Computed values

## MgSc2Ni (space group P4/mmm)
MACE-MPA-0 (machine-learned potential) results
remark: without LO-TO splitting
highest Γ-point phonon frequency: 222 1/cm

## zinc blende GaN, at a pressure of 3 GPa
GGA-PBEsol results
remark: without LO-TO splitting
highest Γ-point phonon frequency: 546 1/cm
lab value: GaN (F-43m) at ambient pressure: highest zone-centre phonon = 552 cm⁻¹

## B3AlAsSb3 (space group P3m1)
GGA-PBEsol results
remark: without LO-TO splitting
highest Γ-point phonon frequency: 621 1/cm

## BaIrH6 (space group R-3m)
SevenNet-0 (machine-learned potential) results
remark: without LO-TO splitting
highest Γ-point phonon frequency: 2156 1/cm

## NaZnCl3 (space group Cmc2_1)
PET-MAD-S 1.6+D3(BJ) (machine-learned potential) results
remark: without LO-TO splitting
highest Γ-point phonon frequency: 330 1/cm

## AgCuHgSiTe4 (space group I-4)
r²SCAN results
remark: without LO-TO splitting
highest Γ-point phonon frequency: 342 1/cm

## NiAu2In4 (space group R-3m)
GGA-PBEsol results
remark: without LO-TO splitting
highest Γ-point phonon frequency: 226 1/cm

## KRbCaZn2Se4 (space group Cm)
SevenNet-l3i5+D3(BJ) (machine-learned potential) results
remark: without LO-TO splitting
highest Γ-point phonon frequency: 237 1/cm

## Ni2RhAl (space group P4/mmm), in the Pt2RhAl lattice
PET-OMat-S (machine-learned potential) results
remark: without LO-TO splitting
highest Γ-point phonon frequency: 195 1/cm

## B4PAsSb2 (space group R3m)
GGA-PBEsol results
remark: without LO-TO splitting
highest Γ-point phonon frequency: 759 1/cm

## ZrTaAl4 (space group F-43m)
GGA-PBEsol results
remark: without LO-TO splitting
highest Γ-point phonon frequency: 524 1/cm

## Lu2PdAg (space group P4/mmm), +1.5% strain applied along the [110] axis
MACE-MPA-0 (machine-learned potential) results
remark: without LO-TO splitting
highest Γ-point phonon frequency: 93 1/cm

## monoclinic Cu2SnS3, +0.5% strain applied along the [001] axis
GGA-PBEsol results
remark: without LO-TO splitting
highest Γ-point phonon frequency: 346 1/cm

## Rb2NaInI4 (space group P2/m), -1.5% biaxial strain in the (100) plane
r²SCAN results
remark: without LO-TO splitting
highest Γ-point phonon frequency: 114 1/cm

## B19 WIr, under biaxial strain of +1.5% in the (100) plane, other dimensions fixed
PET-OMat-S (machine-learned potential) results
remark: without LO-TO splitting
highest Γ-point phonon frequency: 167 1/cm

## Sn5Ge2Si3 (space group Imm2), -0.8% biaxial strain in the (100) plane
r²SCAN results
remark: without LO-TO splitting
highest Γ-point phonon frequency: 403 1/cm

## Zr3Nb3C4 (space group C2)
GGA-PBEsol results
remark: without LO-TO splitting
highest Γ-point phonon frequency: 665 1/cm

## TaPd (space group P4/nmm), under biaxial strain of +1.5% in the (001) plane
PET-OMat-S (machine-learned potential) results
remark: without LO-TO splitting
highest Γ-point phonon frequency: 184 1/cm

## delafossite YCuO2 (space group R-3m), +2% uniaxial strain along [11-20], other dimensions held
r²SCAN results
remark: without LO-TO splitting
highest Γ-point phonon frequency: 667 1/cm

## LiRuBi2O6 (space group R3)
r²SCAN results
remark: not the ground state; without LO-TO splitting
highest Γ-point phonon frequency: 664 1/cm

## NaLiTa2S4 (space group P-3m1), under biaxial strain of -0.5% in the (0001) plane
HSE results
remark: without LO-TO splitting
highest Γ-point phonon frequency: 436 1/cm

## BaSr4Ca (space group P4/mmm)
HSEsol results
remark: without LO-TO splitting
highest Γ-point phonon frequency: 131 1/cm

## β-Y2Si2O7 (space group C2/m)
r²SCAN results
remark: without LO-TO splitting
highest Γ-point phonon frequency: 1082 1/cm

## ordered Hg0.4Zn0.6S (space group R3m)
PBE0 results
remark: without LO-TO splitting
highest Γ-point phonon frequency: 337 1/cm